Simulation summary

ordered Au$_{2}$Sn$_{0.5}$Ge$_{0.5}$Sb (Imma, #74), Imma atomic arrangement with 62% mixed pairs by HSE → calculated electronic band gap 0.00 eV
AgCuHgSnSe$_{4}$ (C2, #5) by HSEsol → calculated electronic band gap 0.17 eV
In2AsPS6 (Imm2) by HSE → calculated electronic band gap 2.02 eV
titanium monoboride (Pnma, #62), (010) biaxial strain, ε$_{∥}$ = +2.4%, ε$_{⊥}$ = 0 by HSE → calculated electronic band gap 0.00 eV; vs measured: unstrained TiB (Pnma): band gap = 0 eV (a metal, no gap)
monoclinic KO$_{3}$Cl by r²SCAN → calculated electronic band gap 6.01 eV; vs measured: band gap = 8.0 eV (reflection and photoemission yield spectra)
C$_{16}$H$_{12}$N$_{2}$O$_{8}$PtS$_{4}$ (P$\bar{1}$, #2), P = 2 GPa by rVV10 → calculated electronic band gap 0.90 eV
AlCuS2 (R-3m) by HSE → calculated electronic band gap 2.55 eV; vs measured: AlCuS2 (chalcopyrite, I-42d): band gap = 3.5 eV (direct)
TaRu (P4/mmm, #123), +1.5% uniaxial deformation along [001], cell otherwise fixed by HSE → calculated electronic band gap 0.00 eV
Kr (Im-3m) by GW (G0W0@HSE06) → calculated electronic band gap 11.80 eV; vs measured: Kr (solid, Fm-3m): band gap = 11.61 eV
chrysene (C$_{18}$H$_{12}$), P = 0.5 GPa by r²SCAN → calculated electronic band gap 2.56 eV; vs measured: C18H12 (C2/c) at ambient pressure: optical gap = 3.3 eV (20 K, transmission EELS)
Ag$_{3}$Sn (Imm2, #44) by SCAN → calculated electronic band gap 0.00 eV; vs measured: Ag3Sn (Pmmn): band gap = 0 eV (a metal, no gap)
Sn3Sc2Se6 (P-31m) by HSE → calculated electronic band gap 0.47 eV